Simulation summary

hexagonal gallium monophosphide, [1-100]–[11-20] shear strain: +3.38%; SCAN; electron effective mass: 0.33 m_e [measured: unstrained GaP (F-43m): electron mass 0.35 m_e (298 K)]
Ir2CoNiAl4 (P4/mmm); PBEsol; volume: 12 Å³/atom
Ti2CrRh (P4/mmm); PBEsol; volume: 14 Å³/atom
CuAu-type NbIr, +2% [001] uniaxial strain; LDA; volume: 15 Å³/atom [measured: unstrained NbIr (P4/mmm): volume 15.65 Å³/atom (diffraction)]
lithium tetrachlorogallate (LiGaCl4) (I-4), under 2 GPa pressure; DD-RSH-CAM; calculated smallest direct gap: 8.225 eV
Sr2LuFeO6 (Fm-3m); PBEsol; shear modulus (Hill average): 75.70 GPa; Young's modulus (Hill average): 195.9 GPa; elastic constant C11: 302.1 GPa; elastic constant C12: 87.18 GPa; elastic constant C44: 59.69 GPa; largest spin moment on one atom: 2.337 μB
PdCo2PtIn2 (P3m1); HSE06; formation energy: -0.4 eV/atom
La2NiSnO6 (P4/mmm), under 4.5 GPa pressure; r²SCAN; largest spin moment on one atom: 1.670 μB
TiMoReTe6 (P3m1); r²SCAN+rVV10; formation energy: -0.3 eV/atom
SrPd5Ga2 (Immm); r²SCAN; volume: 18 Å³/atom
CdSn5O6, ultrathin sheet, biaxial in-plane strain ε = -0.8%; PBEsol (remark: doubtful); electron affinity: 3.3 eV
cubic Laves phase EuRh2; MACE-MPA-0 (machine-learned potential); volume: 19 Å³/atom [measured: volume 17.73 Å³/atom (diffraction)]
Ca4P2ClI (R-3m); HSE06; calculated smallest direct gap: 2.768 eV
CuPtNiGa (P4/nmm), on the lattice of PtAuNiGa; HSE06; calculated band gap: 0.0 eV
MgScAlTe4 (I-4), +1% [110] uniaxial strain; r²SCAN; calculated band gap: 1.7 eV
beta-zirconium monosilicide (Cmcm); r²SCAN-L; volume: 18 Å³/atom [measured: volume 17.49 Å³/atom (diffraction)]
β-SnS (Cmcm), -1% biaxial strain in the (010) plane; mBJ; electron effective mass: 0.27 m_e [measured: unstrained SnS (orthorhombic, Pnma): electron mass 0.45 m_e (density-of-states)]
InB3N4 (Amm2), -0.75% biaxial strain in the (010) plane; HSE06; lattice constant a: 2.620 Å; lattice constant b: 7.123 Å; lattice constant c: 8.253 Å; density: 4.382 g/cm³; mean distance to the nearest neighbour: 1.520 Å; shortest distance from N to its first shell of neighbours: 1.313 Å
NiIr2Si2 (P-3m1); PET-OMat-S (machine-learned potential) (remark: without LO-TO splitting); highest zone-center phonon: 377 cm-1
ordered In0.5Al0.5Cl3 (C2); EV93; median energy of the optical transitions: 9.831 eV
TiGeO4 (Cmmm), keeping the ZrGeO4 lattice; PBEsol; mean distance to the nearest neighbour: 1.984 Å; mean distance from the Ti site to its 6 nearest neighbours: 2.020 Å
boron nitride (BN) (P-6m2), +1% [1-100] uniaxial strain; HSE06; calculated smallest direct gap: 5.814 eV [measured: BN (hexagonal (h-BN), P63/mmc): smallest direct gap 6.45 eV (film, doped, 300 K, photocurrent excitation spectroscopy)]
Ir5Au (P4/mmm); r²SCAN; density of states within about 0.2 eV of the Fermi level: 0.896 states/eV per atom; shear modulus (Hill average): 146.3 GPa; Young's modulus (Hill average): 379.7 GPa; elastic constant C11: 582.4 GPa; elastic constant C12: 175.2 GPa; elastic constant C13: 220.6 GPa
NiZnC4N4 (P42/mcm), under 3 GPa pressure; MS2; electron effective mass: 1.72 m_e
Cs2NaTa3O9 (P-3m1); TASK; electron effective mass: 0.44 m_e
CrNiCo4Al2 (R-3m); PBEsol; volume: 11 Å³/atom
ZnCdGe2P2As2 (C2), +3% shear strain between [010] and [100]; HSE06; calculated band gap: 1.2 eV
CrMn8 (I4/mmm); r²SCAN (remark: doubtful: a missing or small moment may come from starting with too little spin, or none); density: 8.575 g/cm³; mean distance to the nearest neighbour: 2.414 Å; lattice constant a: 7.401 Å; lattice constant c: 3.475 Å; mean distance from the Mn site to its 12 nearest neighbours: 2.460 Å
TaOsAgO6 (P312), under biaxial strain of +2% in the (0001) plane; LDA; magnetic moment: 0.1 μB/atom
Ni8N (Fm-3m), uniaxial [001] strain of +1.5%, laterally clamped; MACE-MPA-0 (machine-learned potential); energy relative to the unstrained cell: 2.106 meV/atom; uniaxial stress, positive in tension: 4.247 GPa
PbSi2Ge3 (F222); LAK (remark: doubtful: it includes the strain energy of another functional's geometry); energy relative to the C2221 order: 18.68 meV/atom
Sb2AsBi (I-42d); r²SCAN+rVV10 (remark: doubtful); density of states within about 0.2 eV of the Fermi level: 0.576 states/eV per atom